Computed values

Q: What does PBE give for a two-dimensional crystal of Cu₂Sb₂Se₅ (biaxially strained in plane by +2%)?
A: The density of states within about 0.2 eV of the Fermi level is 0.690 states/eV per atom, the energy relative to the unstrained cell is 4.826 meV/atom and the mean in-plane stress, positive in tension is 2.749 N/m.

Task: estimate the PET-OMat-S (machine-learned potential) result for Mg₄CaSr [P6₃mc] (-3% (0001) biaxial strain).
Answer: volume 28.4 Å³ per atom

Task: estimate the MACE-MPA-0 (machine-learned potential) result for TaNi2 [I4/mmm] (+2.25% biaxial strain in the (100) plane, other dimensions held) (remark: without LO-TO splitting).
Answer: highest zone-center phonon frequency 202 cm⁻¹

Q: What does PBE0 give for CrNiO₄ [Cmcm] (+1.6% (001) biaxial strain)?
A: The net magnetic moment is 0.33 μB per atom.

Q: What does PBE give for FePb₂I₆ [Fm3̄m] (remark: doubtful)?
A: The density of states within about 0.2 eV of the Fermi level is 0.331 states/eV per atom.

Q: What does revPBE give for Al3B2P3Sb2 [R3m] (at 4 GPa)?
A: The volume is 19.5 Å³ per atom.

Task: estimate the rev-vdW-DF2 result for Ge₂BiSb₃Te₈ [Pm] (+2% (001) biaxial strain, out-of-plane dimension fixed).
Answer: energy relative to the unstrained cell 6.949 meV/atom and mean in-plane stress, positive in tension 1.715 GPa

Q: What does PBEsol give for FeB-type HfSi?
A: The density is 10.27 g/cm³, the mean distance to the nearest neighbour is 2.569 Å, the lattice constant a is 6.829 Å, the lattice constant b is 3.761 Å, the lattice constant c is 5.205 Å and the mean distance from the Hf site to its 7 nearest neighbours is 2.734 Å.
Experiment gives HfSi (Pnma) a density of 10.27 g/cm³ (FeB type) and a = 6.889, b = 3.772, c = 5.223 Å (diffraction, on the paper's own axes).

Task: estimate the PBEsol result for zinc-blende AlAs [F-43m] (+6.75% shear strain between [110] and [001]).
Answer: lowest optical phonon at the zone centre (negative if imaginary) 344.8 cm⁻¹ and mean electronic relative permittivity 9.710
In the lab, unstrained AlAs (F-43m) shows an electronic permittivity of 8.16 (300 K).

Task: estimate the MACE-MPA-0 (machine-learned potential) result for 312 MAX phase Ti₃C₂Ge (-0.75% (0001) biaxial strain).
Answer: energy relative to the unstrained cell 1.942 meV/atom and mean in-plane stress, positive in tension -3.409 GPa

Q: What does r²SCAN give for face-centered cubic Ir (at 4 GPa)?
A: The volume is 14.1 Å³ per atom.
Measurements on Ir (Fm-3m) at ambient pressure find a volume of 14.15 Å³/atom (diffraction).

Task: estimate the PBEsol result for Au₃RbPI [P3m1] (+1.5% shear, axes [112̄0] and [0001]).
Answer: mean distance to the nearest neighbour 2.586 Å

Q: What does SevenNet-0 (machine-learned potential) give for SnCoAg₂ [Pm] (remark: doubtful: it relaxed to a cell whose proportions differ from the given one's by over 8%)?
A: The volume is 17.8 Å³ per atom.

Q: What does PBEsol give for Sb2TiAlO6 [Pmm2] (at 7.5 GPa)?
A: The volume is 11.2 Å³ per atom.

Q: What does rev-vdW-DF2 give for a sheet of TaMoS4?
A: The work function is 6.14 eV.

Q: What does MACE-MPA-0 (machine-learned potential) give for Pt₃GeSi [Cmcm] (-1% (001) biaxial strain)?
A: The energy relative to the unstrained cell is 2.138 meV/atom and the mean in-plane stress, positive in tension is -2.171 GPa.

Q: What does MACE-MPA-0 (machine-learned potential) give for Nb₅TaN₆ [Pmm2] (-2% strain applied along the [100] axis)?
A: The volume is 10.8 Å³ per atom.

Task: estimate the HSE06 result for Ti₂ZrPb₃O₉ [Pmm2] (-1% (001) biaxial strain).
Answer: theoretical band gap 3.36 eV

Task: estimate the SCAN result for LaB₆ [Pm3̄m] (-0.75% strain applied along the [001] axis).
Answer: volume 10.1 Å³ per atom
Experimentally, unstrained LaB6 (Pm-3m) has a volume of 10.26 Å³/atom (diffraction).

Task: estimate the PBEsol result for SnGeSi₁₀ [Cm].
Answer: formation energy 0.05 eV per atom

Q: What does SevenNet-l3i5 (machine-learned potential) give for Pb₂ScKO₆ [Amm2]?
A: The lowest optical phonon at the zone centre (negative if imaginary) is -66.91 cm⁻¹.

Task: estimate the r²SCAN result for a sheet of SnSiSSe3 (+1.2% biaxial strain in its plane).
Answer: energy relative to the unstrained cell 3.428 meV/atom and mean in-plane stress, positive in tension 1.215 N/m

Q: What does PBE give for PtRuBe₂ [P4/mmm] (at 6 GPa)?
A: The density of states within about 0.2 eV of the Fermi level is 0.573 states/eV per atom and the mean Fermi velocity is 5.096 10⁵ m/s.

Task: estimate the LDA result for Sn₂S₃Se [Pmc2₁] (+1.2% strain applied along the [010] axis) (remark: doubtful).
Answer: hole mass (harmonic mean over directions) 0.666 m_e